HSE06 hybrid DFT predicts that orthorhombic Na2SiTeSe2 (Cmc2_1) has a computed smallest direct gap of 2.94 eV and a computed energy gap including spin-orbit interaction of 2.86 eV. r2SCAN meta-GGA gives YCo5 (P6/mmm) an atomic volume of 13.8 A^3/atom. Experiment gives it a volume of 14.02 Å³/atom (diffraction).